First-principles data

monoclinic TiIn2Cl6 in C2/m / rVV10 (remark: doubtful) / conduction-band effective mass: 1.43 mₑ
Hf2Si in I4/mcm / DFT (LDA) / formation energy from the elements: -0.79 eV atom⁻¹ [experimental value: formation enthalpy = -190 kJ/mol (298 K)]
rhombohedral CoBa2Si in R3m / PET-OMat-S (machine-learned potential) / elastic tensor component C11: 41.53 GPa / elastic tensor component C12: 19.53 GPa / elastic tensor component C13: 0.16 GPa / elastic tensor component C33: -0.43 GPa / elastic tensor component C44: -0.17 GPa
cubic perovskite KTO, biaxial ε_∥ = +1.5%, (110) plane / DFT-PBEsol / average volume per atom: 13.0 Å^3/atom [experimental value: unstrained KTaO3 (Pm-3m): volume = 12.69 Å³/atom (298 K, diffraction)]
rhombohedral lithium indium oxide (LiInO2) in R-3m / PBEsol+D3 / lowest zone-center optical phonon frequency (negative if imaginary): 156.3 cm-1
orthorhombic TiSiC2 in Pmc21 / B3LYP / theoretical band-gap energy: 1.79 eV
orthorhombic Ti2N2O in Fmmm / DFT-PBEsol (remark: doubtful: it relaxed to a cell whose proportions differ from the given one's by over 8%) / average volume per atom: 13.9 Å^3/atom
monoclinic Sn2GeSi6C in Cm / hybrid DFT (HSE06) / Ge3Si6C–Sn3Si6C mixing energy (Cm endmembers as reference): 53.15 meV atom⁻¹
AlGe3C3N in Pm / DFT (LDA) / formation energy from the elements: -0.02 eV atom⁻¹
tetragonal MoGe in P4/nmm / DFT (r2SCAN) / DOS within ~0.2 eV of E_F: 0.279 states/eV per atom / average electron speed at the Fermi level: 4.750 10⁵ m/s / VRH shear modulus G: 129.4 GPa / Hill-averaged Young's modulus: 319.0 GPa / elastic tensor component C11: 318.3 GPa / elastic tensor component C12: 144.0 GPa
orthorhombic ZnInScMg in Pmmm / DFT (r2SCAN) / theoretical band-gap energy: 0.00 eV
rhombohedral Sn5S2Se2Te in R3m / M06-SX / theoretical lowest direct bandgap: 0.422 eV
KRbAg2O4 in Amm2 / DFT (r2SCAN) / formation energy from the elements: -0.76 eV atom⁻¹
rhombohedral AlInZn3S6 in R3 / optB88-vdW / formation energy from the elements: -1.00 eV atom⁻¹
K2Ca2SbBi in P4mm / DFT (r2SCAN) / lowest zone-center optical phonon frequency (negative if imaginary): 51.78 cm-1 / direction-averaged optical dielectric constant: 5.795 / directionally averaged long-wavelength refractive index: 2.407
orthorhombic In3AuNi2 in Cmmm / DFT (r2SCAN) / unit-cell edge length a: 5.594 angstrom / length of lattice vector b: 9.065 angstrom / unit cell dimension c: 4.426 angstrom / density: 9.750 g/cm3 / mean nearest-neighbour distance: 2.662 angstrom
Ba2CoAgC in P4/mmm / vdW-DF2 / average volume per atom: 27.1 Å^3/atom
monoclinic TlRbKI3 in C2/c / DFT (LDA) / harmonic average of the effective mass of holes over crystal directions: 0.753 mₑ / K2TlI3–Rb2TlI3 mixing energy (Immm endmembers as reference): 1.072 meV atom⁻¹
trigonal Nb2FeCa3O9 in P-3m1 / DFT (r2SCAN) / lowest zone-center optical phonon frequency (negative if imaginary): -172.1 cm-1
rock-salt BaTe in Fm-3m / PET-OMat-S (machine-learned potential) (remark: without LO-TO splitting) / highest Γ-point phonon frequency: 87 cm-1
Rb3SO4F in P-43m / DFT-PBEsol / average volume per atom: 19.6 Å^3/atom
orthorhombic Mo2Ti in Cmmm / hybrid DFT (HSE06) (remark: doubtful: it includes the strain energy of another functional's geometry) / formation energy from the elements: -0.03 eV atom⁻¹
InGa3P2As2 in Amm2 / DFT (r2SCAN) / theoretical lowest direct bandgap: 0.953 eV
monoclinic Ga2Hg2S3Se in Cm / hybrid DFT (HSE06) / theoretical band-gap energy: 0.00 eV